Calculated properties

Ge4Si5C3 in No. 6, under 12 GPa pressure | HSE | volume 14.5 Å³/atom
chalcopyrite CuGaS2, biaxially strained by -1.2% in the (110) plane | PET-OMAD-S (machine-learned potential) | volume 18.0 Å³/atom; vs measured: unstrained CuGaS2 (I-42d): volume 18.72 Å³/atom (diffraction)
GdCoPbSi2 in Aem2, at 7.5 GPa | GGA-PBEsol | volume 17.3 Å³/atom
Sr2PbS3 in Immm | GGA-PBEsol | volume 26.3 Å³/atom
YZn2Al in P63/mmc | BLYP | volume 20.2 Å³/atom
V2Sn3Te10 in No. 12 | rVV10 | volume 30.7 Å³/atom
chalcopyrite ZnGeAs2, under 1 GPa pressure | vdW-DF-C09 | volume 22.9 Å³/atom; vs measured: ZnGeAs2 (I-42d) at ambient pressure: volume 22.40 Å³/atom (diffraction)
Ti5MoCo4 in P4/mmm, +1.5% biaxial strain in the (001) plane | GGA-PBEsol | volume 13.4 Å³/atom